{"formula": "monoclinic HfO2", "sg": "P21/c", "case": "at 2 GPa", "xc": "r2SCAN", "remark": "without LO-TO splitting", "top zone-centre optical mode [cm⁻¹]": 776, "measured": "HfO2 (P21/c) at ambient pressure: highest zone-centre phonon = 773 cm⁻¹ (Raman scattering)"}
{"formula": "AlNbO6Pb2", "sg": "Pmm2", "xc": "MACE-MPA-0 (machine-learned potential)", "remark": "without LO-TO splitting", "top zone-centre optical mode [cm⁻¹]": 651}